DFT results

Experiment gives ZrO2 (P21/c) a volume of 11.70 Å³/atom (diffraction). zirconia (ZrO$_{2}$) (Pbcn, #60) was studied in rigid-ion Morse (force field), where its volume equals 13 Å³ per atom. Experiment gives unstrained Ag (P63/mmc) a volume of 17.81 Å³/atom (diffraction). hcp silver (-2.4% (0001) biaxial strain) was studied in r²SCAN, where its volume equals 17 Å³ per atom. Cd2HgSe3 (P3m1) was studied in LDA, where its volume equals 28 Å³ per atom. Within LDA, AlBiO$_{3}$ (R3m, #160) is found to have a volume of 11 Å³ per atom. Al$_{2}$NiTi (Fm-3m, #225) (under 4.5 GPa pressure) was studied in GGA-PBEsol, where its volume equals 13 Å³ per atom. Within GGA-PBEsol, AlAuHf$_{2}$O$_{6}$ (Pmm2, #25) (under 5 GPa pressure) (remark: doubtful) is found to have a volume of 13 Å³ per atom. Within SevenNet-0 (machine-learned potential), O$_{6}$RuSr$_{2}$Zr (C2/m, #12) is found to have a volume of 13 Å³ per atom. Within PET-OMat-S (machine-learned potential), Ga4S3Te3 (Immm) (at 1 GPa) is found to have a volume of 22 Å³ per atom.